HSE predicts that MgSnCl6 (R-3) has a volume of 24.3 Å³ per atom. LDA gives rock-salt titanium carbide (+1% uniaxial deformation along [111]) a volume of 9.7 Å³ per atom. Experiment gives unstrained TiC (Fm-3m) a volume of 10.13 Å³/atom (diffraction). mBEEF predicts that RhCo$_{3}$Al$_{4}$ (P4/mmm, no. 123) has a volume of 11.6 Å³ per atom. r²SCAN gives AuSn$_{2}$Sb (R$\bar{3}$m, no. 166) ((0001) plane strained biaxially by +3%) a volume of 26.2 Å³ per atom. PET-OMAD-S (machine-learned potential) predicts that ordered Sc$_{0.5}$Al$_{0.5}$N (R$\bar{3}$m, no. 166) has a volume of 9.7 Å³ per atom. PET-OMAD-S+D3(BJ) (machine-learned potential) gives inverse spinel magnesium orthostannate (Imma, no. 74) a volume of 11.4 Å³ per atom. r²SCAN predicts that ScZnRhO$_{4}$ (Imma, no. 74) ((100) plane strained biaxially by +0.75%) has a volume of 11.4 Å³ per atom. HSE predicts that cubic SRO (Pm$\bar{3}$m, no. 221) has a volume of 12.0 Å³ per atom. Experimentally, SrRuO3 (Pnma) has a volume of 12.08 Å³/atom (diffraction). r²SCAN predicts that CoInSb (F-43m) has a volume of 19.4 Å³ per atom. r2SCAN+rVV10 gives ScSiTe$_{3}$ (P$\bar{3}$1m, no. 162) a volume of 30.7 Å³ per atom. r²SCAN gives ZnZr2Sn (I4/mmm) a volume of 20.2 Å³ per atom. rMS-RPBEl gives zinc-blende gallium nitride (F$\bar{4}$3m, no. 216) ((110) plane strained biaxially by -2%) a volume of 11.2 Å³ per atom. As measured, unstrained GaN (P63mc) has a volume of 11.52 Å³/atom (diffraction). r²SCAN gives Hg$_{2}$Zn$_{2}$SeS$_{3}$ (C2, no. 5) a volume of 23.3 Å³ per atom. r2SCAN+D3(BJ) gives VTe2 (P63mc) a volume of 26.0 Å³ per atom. Experiment gives VTe2 (C2/m) a volume of 24.47 Å³/atom (diffraction). PET-MAD-S 1.6 (machine-learned potential) gives Si$_{4}$C$_{3}$Ge (Pmm2, no. 25) ((001) plane strained biaxially by -1%) a volume of 12.2 Å³ per atom. PET-OMat-S (machine-learned potential) gives GeSi$_{2}$ (Imma, no. 74) (+1% uniaxial deformation along [010]) a volume of 21.5 Å³ per atom. GGA-PBEsol predicts that La$_{2}$Al$_{3}$Sn (Pmm2, no. 25) has a volume of 25.2 Å³ per atom. GGA-PBEsol predicts that BaAu$_{2}$Sn$_{2}$ (I4/mmm, no. 139) has a volume of 25.7 Å³ per atom. As measured, BaAu2Sn2 (P4/nmm) has a volume of 25.76 Å³/atom (273 K, diffraction). GGA-PBEsol gives MgNi$_{2}$B$_{2}$ (I4/mmm, no. 139) a volume of 9.7 Å³ per atom. r2SCAN+rVV10 gives β-cristobalite silica (I$\bar{4}$2d, no. 122) (+1% uniaxial deformation along [110]) a volume of 14.6 Å³ per atom. Measurements on unstrained SiO2 (P3221) find a volume of 13.03 Å³/atom (diffraction). GFN1-xTB (tight binding) gives 3R-molybdenum disulfide (+1% uniaxial deformation along [1$\bar{1}$00]) (remark: doubtful: it relaxed to a cell whose proportions differ from the given one's by over 8%) a volume of 17.9 Å³ per atom. Measurements on unstrained MoS2 (R3m) find a volume of 17.61 Å³/atom (diffraction). CHGNet 0.3.0+D3(BJ) (machine-learned potential) predicts that LiSO$_{3}$F (lithium fluorosulfonate) (C2/m, no. 12) ((001) plane strained biaxially by +1.5%) has a volume of 12.5 Å³ per atom. In experiments on unstrained LiSO3F (C2/m), the volume is 13.50 Å³/atom (diffraction). PBEsol+D3 gives K$_{2}$CaZnF$_{6}$ (Fm$\bar{3}$m, no. 225) a volume of 15.0 Å³ per atom. HSE12s predicts that Zr2AuZn (P4/mmm) has a volume of 19.2 Å³ per atom.